{"compound": "Al3CuPtRu", "space_group": "I4/mmm", "method": "r2SCAN", "mass density [g/cm^3]": 9.121, "mean nearest-neighbour distance [Å]": 2.573, "lattice parameter along the a axis [Å]": 4.203, "lattice parameter c [Å]": 18.16, "average nearest-neighbor distance around Ru (CN = 14) [Å]": 2.767, "average nearest-neighbor distance around Pt (CN = 14) [Å]": 2.773}
{"compound": "BaAg2Al", "space_group": "R-3m", "method": "r2SCAN", "mass density [g/cm^3]": 5.865, "mean nearest-neighbour distance [Å]": 2.876, "lattice parameter along the a axis [Å]": 4.629, "lattice parameter c [Å]": 17.40, "mean distance between the silver site and the 6 closest atoms [Å]": 2.772}
{"compound": "In3N2As", "space_group": "P3m1", "method": "PBEsol", "mass density [g/cm^3]": 6.513, "mean nearest-neighbour distance [Å]": 2.263, "lattice parameter along the a axis [Å]": 3.743, "lattice parameter c [Å]": 18.81, "average distance from the In site to its first coordination shell [Å]": 2.281}
{"compound": "cubic double perovskite TaAlSr2O6", "method": "HSE06", "mass density [g/cm^3]": 6.761, "mean nearest-neighbour distance [Å]": 2.088, "lattice parameter along the a axis [Å]": 7.779, "mean distance between the strontium site and the 12 closest atoms [Å]": 2.751, "experiment": "a = 7.795 Å (polycrystal)"}
{"compound": "AgSrP", "space_group": "P63/mmc", "method": "r2SCAN", "mass density [g/cm^3]": 5.375, "mean nearest-neighbour distance [Å]": 2.792, "lattice parameter along the a axis [Å]": 4.407, "lattice parameter c [Å]": 8.319, "mean distance between the strontium site and the 12 closest atoms [Å]": 3.286, "experiment": "a = 4.409, c = 8.23 Å (diffraction)"}
{"compound": "AgPtCd2", "space_group": "P4/mmm", "method": "r2SCAN", "mass density [g/cm^3]": 12.31, "mean nearest-neighbour distance [Å]": 2.859, "lattice parameter along the a axis [Å]": 4.850, "lattice parameter c [Å]": 3.027, "mean distance between the cadmium site and the 14 closest atoms [Å]": 3.046}
{"compound": "YLi2NaP2", "space_group": "P-3m1", "method": "r2SCAN", "mass density [g/cm^3]": 2.962, "mean nearest-neighbour distance [Å]": 2.595, "lattice parameter along the a axis [Å]": 4.179, "lattice parameter c [Å]": 6.960, "mean distance between the phosphorus site and the 3 closest atoms [Å]": 2.483}
{"compound": "PtTiSi", "space_group": "F-43m", "system": "+3% isotropic strain within the (110) plane", "method": "r2SCAN", "mass density [g/cm^3]": 8.600, "mean nearest-neighbour distance [Å]": 2.545, "shortest Ti–X distance (X in the first shell) [Å]": 2.553, "largest Ti–ligand distance in the first coordination shell [Å]": 2.593, "lattice strain perpendicular to the (110) planes [%]": -2.457}
{"compound": "TaCu3", "space_group": "P63/mmc", "method": "r2SCAN", "mass density [g/cm^3]": 11.72, "mean nearest-neighbour distance [Å]": 2.582, "lattice parameter along the a axis [Å]": 5.406, "lattice parameter c [Å]": 4.160, "mean distance between the copper site and the 12 closest atoms [Å]": 2.646}
{"compound": "AgPt2Ru", "space_group": "P4/mmm", "method": "r2SCAN", "mass density [g/cm^3]": 16.26, "mean nearest-neighbour distance [Å]": 2.704, "lattice parameter along the a axis [Å]": 2.754, "lattice parameter c [Å]": 8.065, "mean distance between the silver site and the 12 closest atoms [Å]": 2.867}
{"compound": "PdBa2H4", "space_group": "I4/mmm", "method": "r2SCAN", "mass density [g/cm^3]": 5.141, "mean nearest-neighbour distance [Å]": 2.201, "lattice parameter along the a axis [Å]": 4.085, "lattice parameter c [Å]": 14.91, "mean distance between the barium site and the 8 closest atoms [Å]": 2.762}
{"compound": "AuCsF5", "space_group": "C2/m", "method": "PBEsol", "mass density [g/cm^3]": 5.411, "unit-cell parameter b [Å]": 4.314, "lattice parameter c [Å]": 6.701}
{"compound": "GaZn4Ge", "space_group": "Pmmm", "method": "r2SCAN", "mass density [g/cm^3]": 7.056, "mean nearest-neighbour distance [Å]": 2.597, "lattice parameter along the a axis [Å]": 3.060, "unit-cell parameter b [Å]": 3.964, "lattice parameter c [Å]": 7.835, "mean distance between the germanium site and the 12 closest atoms [Å]": 2.834}
{"compound": "CdAlSiN3", "space_group": "P21", "method": "HSE06", "mass density [g/cm^3]": 5.136, "mean nearest-neighbour distance [Å]": 1.845, "lattice parameter along the a axis [Å]": 5.557, "unit-cell parameter b [Å]": 5.050, "lattice parameter c [Å]": 5.566, "lattice angle β of the conventional cell [°]": 119.9}
{"compound": "Sc4ZnC2S", "space_group": "P-6m2", "method": "PBEsol", "mass density [g/cm^3]": 3.925, "mean nearest-neighbour distance [Å]": 2.418, "lattice parameter along the a axis [Å]": 3.352, "lattice parameter c [Å]": 13.10, "mean distance between the zinc site and the 12 closest atoms [Å]": 3.208}
{"compound": "CdCa2H6", "space_group": "Fm-3m", "method": "r2SCAN", "mass density [g/cm^3]": 3.258, "mean nearest-neighbour distance [Å]": 2.099, "lattice parameter along the a axis [Å]": 7.398, "mean distance between the calcium site and the 12 closest atoms [Å]": 2.618}